| Formula | Space group | Case | Functional | Remark | Result | measured |
|---|---|---|---|---|---|---|
| AlScYN₃ | #156 | neutral Al-on-Y antisite, supercell of 24 atoms | DFT-PBE | - | theoretical widest gap near the Fermi level 0.788 eV; theoretical gap between filled and empty levels 0.788 eV | - |
| TiO2 | Pnma | N substituting for O (2-fold site), 1 in 16 | DFT (r2SCAN) | doubtful: it includes the strain energy of another functional's geometry | substitution energy 5.18 eV | - |
| (11-20) Ni₂PtCo₂ surface | #160 | slab thickness = 6.4 Å | DFT-PBEsol | - | work function 4.79 eV | - |
| Ga₉In₂AlN₁₂ | #157 | - | PET-OMat-S+D3(BJ) (machine-learned potential) | - | volume 12.1 Å³ per atom | - |
| Al4HfZrC5 | R3m | N substituting for C (site 4 of 5), 20% N | revPBE | - | density of states within about 0.4 eV of the Fermi level 0.084 states/eV per atom | - |
| (100) Ag₂KAsO₄ surface | #121 | slab thickness = 11.8 Å | DFT-PBEsol | - | surface energy 0.29 J/m² | - |
| InGaBP3 | P3m1 | neutral Ga-on-P antisite (next to 3 B), 24-atom cell, from the pure elements | DFT-PBEsol | doubtful | formation energy 0.81 eV | - |
| YFe2Si2 | I4/mmm | (100) surface, 5.9 Å film | revPBE | doubtful | work function 4.17 eV | - |
| MoGe2 | Pnma | - | DFT-PBE | - | volume 16.2 Å³ per atom | volume = 15.65 Å³/atom (diffraction) |
| aluminium arsenide | - | thin (110)-oriented layer, thickness ~14 Å, P replacing the outermost As atoms | DFT-PBEsol | - | mean distance to the nearest neighbour 2.410 Å; height between the outermost atoms 12.20 Å; distance from a replaced site to the nearest atom of the rest of the film 2.355 Å | - |
| In3Al2GaZn3O12 | Cm | - | DFT-PBE | - | density 5.737 g/cm³; mean distance to the nearest neighbour 1.975 Å; lattice constant a 5.745 Å; lattice constant b 9.951 Å; lattice constant c 8.879 Å; β of the conventional cell 102.5 ° | - |
| Ba4Hf2Zr2S11O | I4/mmm | - | DFT-PBE | doubtful | hole mass (harmonic mean over directions) 0.622 m_e | - |
| (001) B20 cobalt monogermanide surface | - | slab thickness = 6.9 Å | DFT (r2SCAN) | - | largest spin moment on one atom 1.192 μB | - |
| NbCrP | Pnma | Zr substituting for Nb, 25% Zr | DFT (r2SCAN) | doubtful: the cell's symmetry or starting geometry may have kept it from a lower structure | density of states within about 0.4 eV of the Fermi level 0.530 states/eV per atom; spin polarisation near the Fermi level 17.62 %; net spin moment of the cell 7.367 μB; largest spin moment on one atom 2.040 μB | - |
| GeSiO4 | P21 | (001) surface, 7.1 Å film | HSE06@PBE | - | ionization potential 9.51 eV | - |
| La4Zr3O12 | R-3 | - | DFT-PBEsol | - | theoretical band gap 3.96 eV | - |
| Mg₂Ca₂OF₆ | #59 | - | hybrid DFT (HSE06) | doubtful: it includes the strain energy of another functional's geometry | energy of mixing from Mg4OF6 and Ca4OF6 in the P42/nmc structure 40.89 meV/atom | - |
| RhPt | P4/mmm | (101) surface, 6.8 Å film | r2SCAN+SOC | - | density of states within about 0.2 eV of the Fermi level 1.870 states/eV per atom | - |
| PbTi3O8 | Cmmm | - | DFT-PBEsol | - | lattice constant a 6.620 Å; lattice constant b 6.627 Å; lattice constant c 6.135 Å | - |
| elemental bismuth | - | thin (11-20)-oriented layer, thickness ~9 Å, Sn replacing the outermost Bi atoms | DFT-PBEsol | - | density of states within about 0.2 eV of the Fermi level 0.543 states/eV per atom | - |
| (0001) hcp copper surface | - | slab thickness = 4.1 Å | MACE-MPA-0 (machine-learned potential) | - | surface energy 1.23 J/m² | Cu (Fm-3m): mean surface energy = 1.67 J/m² |
| Sb₄Ga₂Se₆Te₃ | #8 | nanosheet, 1 ML | PBE+D3(BJ) | - | formation energy -0.19 eV per atom | - |
| PbGe | R-3m | (11-20) surface, 5.1 Å film | DFT-PBE | - | theoretical band gap 0.00 eV | - |
| LaSc7 | P-6m2 | - | PET-OMat-S (machine-learned potential) | doubtful: the cell and its end members may not have kept one structure | energy of mixing from Sc and La in the P63/mmc structure 39.65 meV/atom | - |
| β-Ga2O3 | C2/m | (100) surface, 6.1 Å film | DFT (r2SCAN) | - | electron affinity 4.79 eV | electron affinity = 4 eV (single crystal, (100) face, photoemission spectroscopy) |
| InScY₂N₄ | #119 | - | DFT (r2SCAN) | doubtful | hole mass (harmonic mean over directions) 0.451 m_e | - |
| CuNi | #187 | Fe atom occupying a Ni lattice site, substituted fraction x = 1/18 | DFT-PBE | - | net spin moment of the cell 6.456 μB; largest spin moment on one atom 2.856 μB | - |
| (101) Bi₂Fe₂Rb surface | #139 | slab thickness = 7.0 Å | DFT-PBEsol | - | mean distance to the nearest neighbour 2.710 Å; distance between the film's outermost nuclei 5.967 Å; shortest distance between two atoms 2.302 Å | - |
| In3GaSe4 | P3m1 | P substituting for Se (site 1 of 4), 1 in 16 | PET-OMat-S+D3(BJ) (machine-learned potential) | - | substitution energy 1.57 eV | - |
| (11-20) HfAlN₂F surface | #187 | slab thickness = 10.0 Å | PBE0@PBE | - | theoretical smallest direct gap 2.336 eV | - |
| Ga3Al2As3Sb2 | I-4m2 | - | DFT-PBE | - | bulk modulus 55 GPa | - |
| WMoS₂Se₂ | - | nanosheet | revPBE | doubtful | electron affinity 4.01 eV | - |